Computed values

Formula  Space group  System  Functional  Theoretical E_g [eV]  observed
CdS2SeZn2(100) surface  I-4m2  film thickness 5.9 Å  HSE06@PBE  2.81  -
ordered Ba0.5Sr0.5ZrO3  Imm2  -  LDA  3.47  -
KAg2PS4  I222  -  r2SCAN  1.58  KAg2PS4 (I-42m): band gap 2.92 eV (powder, optical absorption edge)
α-tin monosulfide(010) surface  Pnma  film thickness 8.1 Å  HSE06@PBE  1.63  bulk SnS (orthorhombic, Pnma): band gap 1.11 eV (single crystal, 77 K, indirect, optical absorption)
ordered Mg0.75Zn0.25O  Pmmm  -  LDA  2.83  -
FeNi2  Pmmm  -  PBEsol  0.00  -
Ge5Si(11-20) surface  P3m1  d_slab = 8.1 Å, hydrogen termination  PBE  1.04  -
rhombohedral germanium telluride(11-20) surface  -  film thickness 6.2 Å  HSE06  0.78  bulk GeTe (R3m): optical gap 0.8 eV (crystalline, approximate absorption edge, probably Burstein-shifted above the true gap)
wurtzite zinc oxide(10-10) surface  P63mc  film thickness 11.2 Å  r2SCAN  1.26  bulk ZnO (P63mc): band gap 3.4 eV (298 K)
Ta2AsP  -  (010) film, about 8 Å thick ({100} on the underlying tetragonal axes)  rev-vdW-DF2  0.00  -
B-tantalum pentoxide(001) surface  -  film thickness 8.1 Å  HSEsol  4.41  bulk Ta2O5 (phase not stated): band gap 4.0 eV (approximate)
GeTe4Zr(110) surface  Cmc21  film thickness 3.8 Å  LDA  1.03  GeTe4Zr (Cmc21): optical gap 0.5 eV (roughly, an indirect gap, at room temperature, from a Tauc plot, on bulk flakes)
hexagonal gallium nitride  -  -  RPBE+D3  1.76  band gap 3.4 eV (wurtzite, optical)
boron nitride (BN)  -  (110)-oriented slab, around 8 Å in thickness  HSE06  3.86  -
As3BGa2(11-20) surface  P3m1  film thickness 7.7 Å  HSE06  1.43  -
3R-molybdenum disulfide  R3m  2D form, 3 monolayers  HSE06@PBE  1.51  -